Calculated properties

MACE-MPA-0 (machine-learned potential) gives In₂Ga₂BSb₅ (No. 119) a lowest ω_opt(Γ) (< 0 if imaginary) of 37.01 1/cm.
PBEsol+SOC gives C40 tantalum digermanide (strained +0.75% in shear between [0001] and [11̄00]) a calculated band gap Eg of 0.00 eV. As measured, unstrained TaGe2 (C40, P6222) has a band gap of 0 eV (a metal, no gap).
HSE06 gives CdZn₄S₂Te₃ (No. 160) ((101̄0) in-plane biaxial strain of -1.6%) a calculated band gap Eg of 1.32 eV.
PET-OMAD-S+D3(BJ) (machine-learned potential) gives gallium monofluoride (No. 74) an atomic volume of 16.6 Å^3/atom.
r2SCAN predicts that Cd₃Be₃Se₅Te (No. 156) has a directionally averaged hole effective mass (harmonic mean) of 0.398 m_0.
PBEsol gives yttrium scandium gallium nitride (YScGa₂N₄) (No. 123) (in the unit cell of YScIn₂N₄) a lowest ω_opt(Γ) (< 0 if imaginary) of -242.4 1/cm.
PBEsol gives strontium calcium lead telluride (Sr₂CaPbTe₄) (No. 10) (+1% uniaxial strain parallel to [001]) (remark: without LO-TO splitting) a highest optical phonon frequency at Γ of 175 1/cm.
MS2 predicts that Ti₂AlC MAX phase has a density of states N(E) averaged over approximately EF ± 0.2 eV of 0.354 states/eV per atom.
MACE-MPA-0+D3(BJ) (machine-learned potential) predicts that ScAs₃Se₄Te₂ (No. 8) has a ΔEf of -0.44 eV/atom.
MACE-MPA-0 (machine-learned potential) predicts that V5Fe (Cmmm) (remark: without LO-TO splitting) has a highest optical phonon frequency at Γ of 280 1/cm.
HSE06 gives intermetallic MgIrZn₂ (No. 139) an elastic stiffness c13 of 109.5 GPa, an elastic stiffness c33 of 184.3 GPa, an elastic stiffness c44 of 86.11 GPa, a ν (Hill average) of 0.323, a longitudinal acoustic velocity (polycrystalline average) of 4.474 km s⁻¹ and a polycrystalline transverse sound velocity of 2.286 km s⁻¹.
PBEsol gives Hf2Cu (P4/mmm) a density of states N(E) averaged over approximately EF ± 0.2 eV of 1.033 states/eV per atom, an intraband plasma frequency ωp (isotropic average) of 3.463 eV, a free-carrier plasma energy in the ab plane of 3.613 eV, an unscreened plasma frequency along c of 3.141 eV, a direction-averaged ρλ of 13.55 10⁻¹⁶ Ω m² and a ρ0λ within the basal plane of 12.19 10⁻¹⁶ Ω m².
PET-OMat-S (machine-learned potential) gives NaAg₂BiBr₃Cl₃ (No. 1) a ΔEf of -0.99 eV/atom.
HSE06 gives lanthanum aluminum silicide (LaAl₂Si₂) (No. 164) ((0001)-plane biaxial strain: +3%, cell clamped out of plane) a calculated band gap Eg of 0.00 eV.
HSE03 predicts that Ba₃Ca₃Bi₂SbH₃ (No. 155) (external pressure of 2 GPa) has a lowest ω_opt(Γ) (< 0 if imaginary) of 42.48 1/cm.
r2SCAN predicts that BaSrZnP2 (Cmc21) has a lowest ω_opt(Γ) (< 0 if imaginary) of 61.80 1/cm.
GFN1-xTB (tight binding) predicts that B₄N₂AsP (No. 6) (external pressure of 3 GPa) has a lowest ω_opt(Γ) (< 0 if imaginary) of 171.7 1/cm.
optB86b-vdW predicts that VWCu2 (Cmmm) has a calculated band gap Eg of 0.00 eV.
HSE06 gives barium copper phosphide (BaCu₂P₂) (No. 129) a ΔEf of -0.55 eV/atom.
PBEsol predicts that L10 AuCu (No. 123) (remark: without LO-TO splitting) has a highest optical phonon frequency at Γ of 202 1/cm.
PBEsol gives Au₂HgSiSSe₃ (No. 8) (remark: doubtful: it relaxed to a cell whose proportions differ from the given one's by over 8%) a directionally averaged hole effective mass (harmonic mean) of 0.390 m_0.
r2SCAN gives Pb₂Fe₂OS₂F₂ (No. 139) ((001)-plane biaxial strain: -3%, cell clamped out of plane) (remark: doubtful: the run may have ended in a false, metastable or unconverged electronic or spin state) a density of states N(E) averaged over approximately EF ± 0.2 eV of 0.223 states/eV per atom and a spin polarization P close to the Fermi level of -93.72 %.
r2SCAN gives intermetallic La₃Zn₂Ga (No. 123) ((100) in-plane biaxial strain of +0.75%) a c of 11.52 Å, a ρ of 6.376 g/cm^3, an average nearest-neighbor distance ⟨dNN⟩ of 3.249 Å, a shortest La nearest-neighbour distance of 3.234 Å, a longest La–X distance (X = first-shell neighbor) of 3.299 Å and a (100) out-of-plane strain of -0.852 %.
HSE06 gives Li2ScTlS2Se2 (P1) a calculated minimum direct band gap of 2.873 eV.
HSE06 gives TaGeSi (No. 65) a calculated band gap Eg of 0.00 eV. In the lab, TaGeSi (phase not stated) shows a band gap of 0 eV (metallic, no gap).
r2SCAN+rVV10 gives W2NbVTe8 (Imm2) a mean Nb–neighbor distance (6 nearest neighbors) of 2.777 Å.
PET-OMat-S (machine-learned potential) predicts that InGa₅N₅Sb (No. 156) (remark: doubtful: the cell is unstable against strain in DFT) has an elastic stiffness c11 of 184.9 GPa, an elastic stiffness c12 of 61.95 GPa, an elastic stiffness c13 of 1.80 GPa, an elastic stiffness c33 of 24.28 GPa and an elastic stiffness c44 of -0.90 GPa.
MS2 predicts that CuAlBi (P63mc) (remark: doubtful: it includes the strain energy of another functional's geometry) has a ΔEf of 0.15 eV/atom.
MACE-MPA-0 (machine-learned potential) gives lead metaniobate (No. 12) ((001) in-plane biaxial strain of -3%) an atomic volume of 15.1 Å^3/atom. When unstrained PbNb2O6 (R3m) is measured, the volume is 13.62 Å³/atom (diffraction).
PBEsol gives Na₂ScPS₄ (No. 10) a compression modulus of 57 GPa.
MS2 predicts that vanadium telluride (V₂Te) (No. 139) has a ΔEf of -0.03 eV/atom.
HSE12s+SOC gives NbW2VC4 (Cmm2) a density of states N(E) averaged over approximately EF ± 0.2 eV of 0.467 states/eV per atom.